DFT results

Formula	Space group	System	experiment	Functional	Remark	Result
Ni	-	-	saturation moment per atom 0.6 μB (bulk value)	DFT (LDA)	-	magnetic moment 0.6 μB per atom
Co2NiSi6	I4/mmm	(100) surface, 3.8 Å film	-	DFT (LDA)	doubtful: the cell's symmetry or starting geometry may have kept it from a lower structure	density of states within about 0.2 eV of the Fermi level 0.482 states/eV per atom
ZrSiC2	P3m1	(11-20) surface, 8.2 Å film	-	MACE-MPA-0 (machine-learned potential)	doubtful: the cells may differ in a second way, such as a distortion that only some of them made, so their differences needn't come from the stated change	surface energy 0.9 J/m²
orthorhombic perovskite SrSnO3	Pnma	(100) surface, 8.7 Å film	SrSnO3 (Pnma): ionisation energy 7.923 eV (film, 11 nm, in situ UPS)	DFT-PBEsol	-	ionization energy 5.8 eV
ordered W0.5Mo0.5N	P3m1	-	-	DFT-PBE	-	density of states within about 0.4 eV of the Fermi level 0.394 states/eV per atom
HfRu	-	(110) slab, about 9 Å thick	-	DFT-PBEsol	-	density of states within about 0.2 eV of the Fermi level 0.612 states/eV per atom
rhombohedral Sb2Se3	R-3m	-	Sb2Se3 (Pnma): volume 27.09 Å³/atom (diffraction)	PBE+D3(BJ)	-	volume 26 Å³ per atom
β-Si3N4	-	(0001) surface, 7.3 Å film	Si3N4 (amorphous): electron affinity 2.1 eV	DFT-PBEsol	-	electron affinity 3.9 eV
HfSeS	P3m1	sheet, 4 layers	-	DFT (LDA)	doubtful	ionization energy 5.8 eV
HgSnN2	R3m	(11-20) surface, 5.4 Å film	-	DFT-PBEsol	-	surface energy 0.9 J/m²
WSeTe	P-3m1	two-dimensional (2D) nanosheet, 4 layers	-	PET-MAD-S 1.6+D3(BJ) (machine-learned potential)	-	cleavage energy 0.4 J/m²
CdZnAsI	R3m	-	-	DFT-PBEsol	-	lattice constant a 4.426 Å; lattice constant c 21.38 Å
SrPtGe3	I4mm	(100) surface, 4.5 Å film	-	DFT (LDA)	doubtful: it includes the strain energy of another functional's geometry	surface energy 1.0 J/m²
4H-CdI2	-	two-dimensional (2D) nanosheet, 2 layers	-	r2SCAN+D3(BJ)	-	ionization energy 6.6 eV
AuCuSn2	P3m1	neutral Cu on the Sn site (site 4 of 6), 36-atom cell, from the pure elements	-	DFT-PBEsol	doubtful	formation energy 1.3 eV
TaNbW2S8	Pmm2	Mo-on-W substitution (site 2 of 2), 1 in 4	-	PET-OMat-S (machine-learned potential)	doubtful: it includes the strain energy of another functional's geometry	substitution energy -0.1 eV
ordered Sc0.75Al0.25N	P2/c	-	-	hybrid DFT (HSE06)	-	calculated band gap 1.4 eV
ScGaO3	C2/m	(100) surface, 18.8 Å film	-	DFT (LDA)	-	ionization energy 6.8 eV
InGa2AlSbAs3	Cm	-	-	DFT (r2SCAN)	-	volume 26 Å³ per atom
rocksalt YN	-	-	-	WC	-	calculated gap between filled and empty levels 0.132 eV
TiSSe	-	neutral Ti vacancy in a sheet, 36-atom cell, from the pure elements	-	DFT-PBE	doubtful: it includes the strain energy of another functional's geometry	formation energy 5.8 eV
Bi2O2Te	C2/m	-	-	SevenNet-l3i5 (machine-learned potential)	-	volume 21 Å³ per atom
Co2AlPb2	P-3m1	neutral interstitial Al, 30-atom cell, from the pure elements	-	DFT (LDA)	-	formation energy 0.3 eV
CaF2	Pmc2_1	(010) surface, 4.2 Å film	bulk CaF2 (Fm-3m): smallest direct gap 12.1 eV (far-UV reflectance)	DFT-PBE	-	calculated smallest direct gap 6.022 eV